DFT results

1. tetragonal Ga2AlSbAs2 (I-4m2, #119): r2SCAN lattice constant a 4.130 Å, cell parameter along the c axis 17.40 Å, ρ 4.902 g/cm^3, average nearest-neighbour interatomic distance 2.503 Å, shortest interatomic distance 2.477 Å
2. monoclinic VWSi4 (C2/m, #12): PET-OMAD-S (machine-learned potential) bulk modulus B0 195 GPa
3. orthorhombic molybdenum tetraboride (Immm, #71), (110) face, 7.6-Å-thick slab: LDA (remark: doubtful: it includes the strain energy of another functional's geometry) E_surf 2.38 J/m^2
4. wurtzite gallium(III) phosphide, (10-10) face, 6.6-Å-thick slab: HSE06@PBE EA 3.59 eV [measured: GaP (F-43m): electron affinity = 3.61 eV]
5. orthorhombic Al2GaAs3 (Imm2, #44), (010) face, 18.3-Å-thick slab: HSE06@PBE EA 3.93 eV
6. chalcostibite copper antimony disulfide, (010) face, 3.8-Å-thick slab: PBE average nearest-neighbour interatomic distance 2.276 Å, height difference between the highest and lowest nuclei in the film 2.214 Å, shortest interatomic distance 2.227 Å
7. monoclinic GaAl5N6 (Cm, #8), neutral nitrogen-site vacancy (site 4 of 6), calculated in a cell of 24 atoms: revPBE+D3(BJ) (remark: doubtful) cell spin magnetic moment 0.122 μ_B, largest on-site spin moment 0.038 μ_B
8. rock-salt titanium mononitride, boron substituting for nitrogen, 1 of 16 replaced: AM05 near-Fermi-level density of states (DOS, window half-width ≈ 0.4 eV) 0.407 states/eV per atom
9. B19 MoIr (Pmma), (110) surface, 10.6 Å film: PBE E_surf 3.03 J/m^2
10. LiH2N (C2), S substituting for N, 1 in 8: PBE0@PBE (remark: doubtful) calculated largest energy gap near the Fermi level 2.681 eV
11. monoclinic PdCdO3 (Cc, #9), (010) face, 14.2-Å-thick slab: PBEsol average nearest-neighbour interatomic distance 1.959 Å, height difference between the highest and lowest nuclei in the film 12.33 Å, shortest interatomic distance 1.872 Å
12. trigonal HfZrS3Se (P3m1, #156), neutral sulfur-site vacancy (site 3 of 6), calculated in a cell of 36 atoms: LDA calculated HOMO-LUMO gap 0.000 eV
13. trigonal ZnI2O6 (P3, #143), nanosheet, layer number N = 1: PBEsol+D3 (remark: doubtful) EA 1.77 eV
14. trigonal AlCu2InO4 (P-3m1, #164), (11-20) face, 4.7-Å-thick slab: PBE calculated bandgap energy 0.36 eV
15. cubic NiIr3 (Pm-3m, #221): r2SCAN (remark: doubtful) enthalpy of mixing ΔH_mix with respect to pure Fm-3m iridium and Fm-3m nickel 72.00 meV atom⁻¹
16. cubic Zn3CdTe4 (P-43m, #215): PBE+D3 calculated bandgap energy 1.06 eV
17. trigonal In2GaAlN4 (P3m1, #156): HSE06@PBE calculated largest energy gap near the Fermi level 1.187 eV, calculated HOMO-LUMO gap 1.187 eV
18. MgAl (Fd-3m), (001) surface, 10.6 Å film: PBEsol (remark: doubtful) near-Fermi-level density of states (DOS, window half-width ≈ 0.2 eV) 0.478 states/eV per atom
19. Sc2Zn2InGaO8 (Cm), neutral Sc vacancy (site 1 of 2), 28-atom cell: HSE06+D3(BJ)-ATM calculated largest energy gap near the Fermi level 1.407 eV, calculated HOMO-LUMO gap 0.539 eV, cell spin magnetic moment 3 μ_B, largest on-site spin moment 0.727 μ_B
20. hexagonal TiTaSi2 (P-6m2, #187), gallium substituting for silicon, 1 of 18 replaced: PBEsol near-Fermi-level density of states (DOS, window half-width ≈ 0.4 eV) 0.500 states/eV per atom
21. hexagonal HgZnSe2 (P6_3mc, #186), (10-10) face, 10.8-Å-thick slab: PBEsol E_surf 0.28 J/m^2
22. tetragonal Rb2ClI (P4/mmm, #123), (110) face, 11.7-Å-thick slab: HSE06@PBE calculated bandgap energy 4.44 eV
23. zinc-blende ZnSe (F-43m), (110) surface, 11.9 Å film: PBEsol EA 3.96 eV [measured: electron affinity = 4.12 eV ((110) face, photoemission ionisation energy minus band gap)]
24. rhombohedral Pt2Cu3 (R-3m, #166), (10-11) face, 9.2-Å-thick slab: EAM (force field) E_surf 2.16 J/m^2